| crystal | symmetry | theory | result | experiment |
|---|---|---|---|---|
| BaY2Se4 | Pnma | DFT-HSE06 | theoretical minimum direct band gap 2.16 eV | - |
| palmierite-type Ba3Nb2O8 | No. 166 | DFT-HSE06 | theoretical minimum direct band gap 6.22 eV | - |
| KBiCu2S3 | No. 2 | DFT-r2SCAN | theoretical minimum direct band gap 0.81 eV | - |
| BaSrZnWO6 | No. 216 | DFT-HSE06 | theoretical minimum direct band gap 4.65 eV; crystal density 7.29 g cm⁻³; energy relative to competing phases 16 meV per atom | BaSrZnWO6 (Fm-3m): band gap 3.5 eV (powder, 295 K, diffuse reflectance) |
| KPt2Se3 | No. 166 | DFT-HSE06 | theoretical minimum direct band gap 1.62 eV; theoretical SOC-corrected band gap 1.50 eV | - |
| K3Al2(PO4)3 | No. 33 | DFT-HSE06 | theoretical minimum direct band gap 6.39 eV | - |
| C2Cl4F2 | C2/m | DFT-HSE06 | theoretical minimum direct band gap 6.69 eV | - |
| Ni2FeSbO6 | No. 146 | DFT-HSE06 | theoretical minimum direct band gap 3.30 eV | - |
| Cs2TeSe3 | No. 14 | DFT-HSE06 | theoretical minimum direct band gap 2.45 eV | - |
| CdMoO2(PO4) | No. 14 | DFT-HSE06 | theoretical minimum direct band gap 2.78 eV | - |
| Na4GeO4 | No. 2 | DFT-HSE06 | theoretical minimum direct band gap 4.75 eV | - |
| post-perovskite CaPtO3 | - | DFT-HSE06 | theoretical minimum direct band gap 3.22 eV; theoretical SOC-corrected band gap 3.15 eV | - |
| InGeSe3 | No. 162 | DFT-r2SCAN | theoretical minimum direct band gap 1.43 eV | - |
| Be2Ge2As3P | No. 5 | DFT-HSE06 | theoretical minimum direct band gap 1.68 eV | - |
| Mg2VO3 | No. 164 | r2SCANh | theoretical minimum direct band gap 3.34 eV; crystal density 4.33 g cm⁻³; energy relative to competing phases -11 meV per atom | - |
| MgS | F-43m | DFT-HSE06 | theoretical minimum direct band gap 4.53 eV; crystal density 2.06 g cm⁻³; energy relative to competing phases 22 meV per atom | MgS (Fm-3m): density 2.68 g/cm³ (pycnometry) |